Simulation summary

Cr4Mn6AlIn [P4/mmm], 1 + 1 superlattice
functional: optB86b-vdW
mean atomic volume: 11.8 A^3/atom

Ge4SPoTe2 [Fmm2, no. 42]
functional: HSE
computed E_gap: 0.46 eV

Ti3Pb [Pm-3n, no. 223]
functional: r2SCAN+rVV10
remark: doubtful: the cells may be in different spin or electronic states, so their differences needn't come from the stated change
N(E) within ~0.4 eV of EF: 0.793 states/eV per atom

InCl [Fm-3m, no. 225]
functional: evGW0@r2SCAN
computed E_gap: 2.16 eV

rutile (TiO2)
functional: rigid-ion Morse (force field)
mean atomic volume: 10.5 A^3/atom
observed: volume = 10.41 Å³/atom (diffraction)

Zn2C [Fm-3m, no. 225]
functional: PBEsol+D3
bulk elastic modulus: 134 GPa

BSe, sheet, two layers, turned 180°, Se over a hollow
functional: mBEEF
electron affinity (EA): 2.99 eV

Ni4SnBiSb2 [Pmm2, no. 25], (1,1) superlattice
functional: PET-OMat-S (machine-learned potential)
mean atomic volume: 17.5 A^3/atom

AgGaS2 [P3m1, no. 156]
functional: r²SCAN
mean atomic volume: 18.9 A^3/atom
observed: AgGaS2 (I-42d): volume = 21.30 Å³/atom (diffraction)

Mg3ZnSe4 [P-43m, no. 215]
functional: HSE03
spectral reflectance at 589 nm: 15.28 %
refractive index at 589 nm: 2.283
extinction coefficient at 589 nm: 0.000
refractive index at 193 nm: 2.546
extinction coefficient at 193 nm: 1.756

Ga2SSe2 [I41md]
functional: MN12-L
median optical transition energy E_med: 5.974 eV

UOTe [P4/nmm, no. 129]
functional: LDA
largest on-site spin moment: 1.820 μB
observed: ordered moment = 2.7 μB (tetragonal, for U, neutron diffraction)

YCoBi2 [P4/nmm]
functional: EV93
N(E) within ~0.4 eV of EF: 0.565 states/eV per atom
spin polarisation near the Fermi level: -7.58 %
largest on-site spin moment: 1.020 μB

K2AlInSb2 [P2/m, no. 10], (2,2) superlattice
functional: HSE
electron effective mass: 0.19 m0

AgCu2I4 [P-42m, no. 111]
functional: HSE
remark: doubtful: it includes the strain energy of another functional's geometry
ΔHf: -0.36 eV atom⁻¹

CsRhS2 [R-3m, no. 166]
functional: r2SCAN+rVV10
remark: doubtful: it includes the strain energy of another functional's geometry
ΔHf: -0.96 eV atom⁻¹

LaPrS2Cl2 [P4mm], 1 + 1 superlattice
functional: WC
N(E) within ~0.4 eV of EF: 1.568 states/eV per atom
spin polarisation near the Fermi level: 99.62 %
largest on-site spin moment: 2.030 μB

Ti4Fe2IrRh [P4/mmm, no. 123], (1,1) superlattice
functional: PBEsol+SOC
magnetic moment per atom: 0.18 Bohr magnetons per atom

NbMo2 [P-3m1, no. 164]
functional: GGA-PBEsol
elastic stiffness constant C33: 346.4 GPa
elastic stiffness constant C44: 124.4 GPa
ω_max(Γ) of the simulation cell: 238.6 cm^-1
ν_VRH: 0.318
longitudinal wave speed cL in a polycrystal: 6.238 km s⁻¹
vt (polycrystal): 3.223 km s⁻¹

Mo4Co2CuNi [Pmm2, no. 25], (1,1) superlattice
functional: LDA
N(E) within ~0.4 eV of EF: 0.856 states/eV per atom

VSeS [P3m1, no. 156], (3,3) superlattice
functional: r2SCAN+SOC
N(E) within ~0.4 eV of EF: 0.537 states/eV per atom
largest on-site spin moment: 1.186 μB
max. abs. orbital moment on a single atom: 0.023 μB

CoPdMn2 [R-3m, no. 166]
functional: vdW-DF-cx
magnetic moment per atom: 1.94 Bohr magnetons per atom

Cu10AlIn [P-62m], 1 + 1 superlattice
functional: r²SCAN
N(E) within ~0.4 eV of EF: 0.270 states/eV per atom

MoWPt4Co2 [Amm2, no. 38], (1,1) superlattice
functional: SOGGA11
N(E) within ~0.4 eV of EF: 0.986 states/eV per atom
spin polarisation near the Fermi level: -13.56 %
largest on-site spin moment: 0.476 μB

SrCaVO3 [P2/m], 1 + 1 superlattice
functional: HSE12s
remark: not the ground state
largest on-site spin moment: 2.510 μB

MoWFe2Pt4 [P4/mmm, no. 123], (2,2) superlattice
functional: GGA-PBEsol
magnetic moment per atom: 0.82 Bohr magnetons per atom

Cr5Sn [Cmmm, no. 65]
functional: r²SCAN
a-axis lattice constant: 4.089 angstrom
unit-cell parameter b: 9.018 angstrom
length of lattice vector c: 4.129 angstrom
volumetric mass density: 8.259 g cm⁻³
mean NN distance: 2.470 angstrom
mean bond length at the Sn site for 14-fold coordination: 2.738 angstrom

MnFeNi4GaSi [P4/mmm], 1 + 1 superlattice
functional: mBEEF
N(E) within ~0.4 eV of EF: 0.543 states/eV per atom
spin polarisation near the Fermi level: -37.35 %
largest on-site spin moment: 3.712 μB

Hg5ZnSeSTe4 [P3m1, no. 156], (1,1) superlattice
functional: WC
remark: doubtful: it includes the strain energy of another functional's geometry
ΔHf: -0.20 eV atom⁻¹

Rb2SrCaAsP [Pm, no. 6], (2,2) superlattice
functional: PET-OMat-S (machine-learned potential)
mean atomic volume: 37.0 A^3/atom

La2ZrTiSi2 [P-4m2, no. 115]
functional: MACE-MPA-0 (machine-learned potential)
bulk elastic modulus: 56 GPa

InGaAsSb [P2221]
functional: HLE16
spectral reflectance at 589 nm: 34.65 %
refractive index at 589 nm: 3.442
extinction coefficient at 589 nm: 1.156
extinction coefficient at 193 nm: 2.201